Simulation summary

In experiments on unstrained MoTe2 (P63/mmc), the smallest direct gap is 1.06 eV (spectroscopic ellipsometry). Within DFT-HSE06, hexagonal molybdenum(IV) telluride (under biaxial strain of +1.5% in the (11-20) plane) is found to have a calculated Eg (direct) of 1.360 eV. Within DFT-PBEsol, Hf2FeNi9 [P4/mmm] is found to have a net magnetization of 0.41 μ_B/atom.